DFT results

Pd3AlPb2Cl2 in Imm2, no. 44 by optB88-vdW → volume 24 Å³ per atom
Zn4ZrP2As2 in P4/mmm, no. 123, +2% equibiaxial strain in (001) by PBE → density of states within about 0.2 eV of the Fermi level 0.157 states/eV per atom
LaYTi2O6 in P4/mmm, no. 123 by PBEsol → density 5.991 g/cm³, mean distance to the nearest neighbour 2.095 Å, lattice constant a 5.484 Å, lattice constant c 3.867 Å, mean distance from the Ti site to its 6 nearest neighbours 1.937 Å
WZ InAs, under +2.25% shear between [1-100] and [11-20] by GFN1-xTB (tight binding) (remark: without LO-TO splitting) → top optical phonon 232 cm⁻¹ [observed: InAs (P63mc): highest zone-centre phonon = 217.2 cm⁻¹ (nanostructure, 78 K, Raman scattering)]
ScAlN2 in P4/mmm by PBE → elastic constant C33 371.0 GPa, elastic constant C44 200.3 GPa
Ca2SnTiO6 in P4/mmm, no. 123 by PBE → volume 13 Å³ per atom
Zr3CN2 in P-3m1, no. 164 by PW91 (remark: doubtful: it includes the strain energy of another functional's geometry) → energy of formation -1.7 eV per atom
Eu2GaAl3 in R-3m, -0.75% biaxial strain in the (0001) plane by MACE-MPA-0 (machine-learned potential) → volume 21 Å³ per atom
Ag2MnV2F14 in C2/m by PBE+U → energy of formation -2.5 eV per atom
HfCrO2 in P321, no. 150 by PBEsol → density 9.883 g/cm³, mean distance to the nearest neighbour 2.048 Å, lattice constant a 5.091 Å, lattice constant c 5.895 Å, mean distance from the Cr site to its first shell of neighbours 2.115 Å
PtS2, atomically thin sheet by r²SCAN → electron affinity 4.6 eV
GaAl6BSb8 in P-42m, no. 111 by PBE → density 4.419 g/cm³, mean distance to the nearest neighbour 2.582 Å, lattice constant a 6.115 Å, lattice constant c 12.23 Å, mean distance from the Sb site to its first shell of neighbours 2.620 Å
PtNiSi2 in Pmn21, at 9 GPa by PBE → density of states within about 0.2 eV of the Fermi level 0.279 states/eV per atom
Ho2EuWB7 in Cmcm, no. 63 by PBE+U → volume 12 Å³ per atom
InGa3Al2N6 in Cm, no. 8 by rSCAN → hole mass (harmonic mean over directions) 0.667 m_e
ordered Ge0.5Si0.5C in P3m1, no. 156 by PBEsol → density 4.662 g/cm³, mean distance to the nearest neighbour 1.909 Å, lattice constant a 3.155 Å, lattice constant c 15.46 Å, mean distance from the Ge site to its 4 nearest neighbours 1.955 Å